{"formula": "Zn2PN3", "sg": "Cmc2_1, No. 36", "xc": "DFT (LDA)", "calculated bandgap [eV]": 2.8, "experiment": "band gap = 3.8 eV (powder, 295 K, diffuse reflectance)"}
{"formula": "NbCr3Al2C2", "sg": "P3m1", "case": "-1% biaxial strain in the (0001) plane", "xc": "rMS-RPBEl", "calculated bandgap [eV]": 0.0}
{"formula": "CdCu2SiSe2Te2", "sg": "C2, No. 5", "case": "-3% [001] uniaxial strain, lateral dimensions fixed", "xc": "DFT-HSE06", "calculated bandgap [eV]": 1.5}
{"formula": "C8H8Br4", "sg": "P21/c", "case": "+2.25% biaxial strain in the (001) plane, other dimensions held", "xc": "TPSSh", "calculated bandgap [eV]": 4.3}
{"formula": "Nb2Sc2O7", "sg": "Fd-3m, No. 227", "xc": "DFT-PBEsol", "calculated bandgap [eV]": 0.0}
{"formula": "Pb6AgBa", "sg": "P4/mmm, No. 123", "case": "lattice fixed to that of BaAgIn6", "xc": "DFT-HSE06", "calculated bandgap [eV]": 0.0}
{"formula": "Cu8CaBaP4", "sg": "C2/m, No. 12", "xc": "DFT-HSE06", "calculated bandgap [eV]": 0.0}
{"formula": "Sn2W2S5Se3", "sg": "P3m1, No. 156", "xc": "r²SCAN+rVV10", "calculated bandgap [eV]": 0.0}